Sc2OS2 (space group P4/nmm), +3.6% biaxial strain in the (001) plane by HSEsol → calculated band gap 0.8 eV
HfSn2S4Se2 (space group P-3m1, #164) by r2SCAN+D3(BJ) → calculated band gap 1.1 eV
Hf3InP (hafnium indium phosphide) (space group Cmcm, #63), under uniaxial strain of +2.4% in the [010] direction by v2-sregTM → calculated band gap 0.0 eV
Ti2Nb2C3 (titanium niobium carbide) (space group C2/m, #12) by PBEsol → calculated band gap 0.0 eV
CaIn2O4 (calcium indium oxide) (space group R-3m, #166), with the lattice vectors of SrIn2O4 by SCAN+rVV10 → calculated band gap 1.0 eV [measured: unstrained CaIn2O4 (orthorhombic, Pnma): band gap = 3.88 eV (powder, diffuse reflectance)]
cubic Laves phase LaFe2 by r2SCAN → calculated band gap 0.0 eV
Ag3Pd3InSb (silver palladium indium antimonide) (space group Imm2, #44), under biaxial strain of +2.4% in the (010) plane, other dimensions fixed by HSE06 → calculated band gap 0.0 eV
CaB2F8 (space group P-3m1, #164), under biaxial strain of +1.6% in the (0001) plane, other dimensions fixed by r2SCAN0 → calculated band gap 11.3 eV